First-principles data

## YV3O6 [C2/m]
r²SCANh results
cell volume per atom: 11.9 Å^3/atom

## NaTl$_2$CrF$_6$ [Fm$\bar{3}$m]
r²SCAN+U results
cell volume per atom: 14.9 Å^3/atom

## Zr$_3$Nb$_2$MnGe$_3$ [Immm]
DFT-r2SCAN results
cell volume per atom: 18.2 Å^3/atom

## In2TeSe2 [R-3m]
r²SCAN+rVV10 results
cell volume per atom: 27.2 Å^3/atom

## La$_3$Th$_2$Ge$_3$ [P6$_3$/mcm]
DFT-r2SCAN results
cell volume per atom: 29.3 Å^3/atom

## YCuMg2W4O16 [P2/c]
DFT-HSE06 results
cell volume per atom: 11.7 Å^3/atom

## InSbSe [Pm]
r²SCAN+rVV10 results
cell volume per atom: 33.4 Å^3/atom

## Th3P4-type Zr$_3$N$_4$
DFT-r2SCAN results
cell volume per atom: 11.1 Å^3/atom
observed: volume 10.94 Å³/atom (diffraction)

## Mg2In2SeS4 [P-3m1]
r²SCAN+rVV10 results
cell volume per atom: 22.9 Å^3/atom

## LiAg$_2$CuSi$_2$S$_6$ [Pc]
DFT-HSE06 results
cell volume per atom: 20.2 Å^3/atom

## GeO(SO$_4$) [C2/c]
DFT-r2SCAN results
cell volume per atom: 11.1 Å^3/atom

## Ca$_3$N$_2$ [P$\bar{1}$]
DFT-r2SCAN results
cell volume per atom: 18.9 Å^3/atom

## RbSr2I5 [I4/mcm]
DFT-PBEsol results
cell volume per atom: 39.2 Å^3/atom

## KLiWO$_4$ [Cc]
DFT-r2SCAN results
cell volume per atom: 16.8 Å^3/atom

## α-NiMoO$_4$
r²SCAN+rVV10 results
cell volume per atom: 12.0 Å^3/atom

## Ag$_2$AlTe$_3$ [Cc]
DFT-r2SCAN results
cell volume per atom: 30.9 Å^3/atom

## rock-salt ScSb [Fm-3m]
DFT-r2SCAN results
cell volume per atom: 25.5 Å^3/atom
observed: volume 24.87 Å³/atom (diffraction)

## MgHgO$_2$ [P6$_3$/mmc]
DFT-r2SCAN results
cell volume per atom: 13.3 Å^3/atom

## Li$_6$InN$_3$ [C2/m]
DFT-r2SCAN results
cell volume per atom: 9.7 Å^3/atom

## BiCuO$_2$ [P2$_1$/m]
optB86b-vdW results
cell volume per atom: 16.2 Å^3/atom

## Mn2WSi [Fm-3m]
r²SCAN+rVV10 results
cell volume per atom: 11.8 Å^3/atom

## TiTa$_2$N$_4$ [C2/m]
DFT-r2SCAN results
cell volume per atom: 11.3 Å^3/atom

## SnSiF6 [R-3m]
r²SCAN+rVV10 results
cell volume per atom: 11.6 Å^3/atom

## Li$_2$Ba$_2$Mg$_2$Al$_2$GeSiN$_8$ [C2]
DFT-r2SCAN results
cell volume per atom: 12.6 Å^3/atom